First-principles data

Pd₂Co₃ in R-3m, no. 166 by EAM (force field) → volume 12.9 Å³ per atom
LaBN₂ in P-1, no. 2, +3% biaxial strain in the (010) plane by GGA-PBEsol → volume 12.8 Å³ per atom [lab value: unstrained LaBN2 (P-1): volume = 12.64 Å³/atom (diffraction)]
NbSSe in P63mc, at 1 GPa by vdW-DF-C09 → volume 19.9 Å³ per atom
ordered In₀.₇₅Ga₀.₂₅P₀.₇₅As₀.₂₅ in R3m, no. 160, -2% biaxial strain in the (0001) plane by GGA-PBE → volume 25.2 Å³ per atom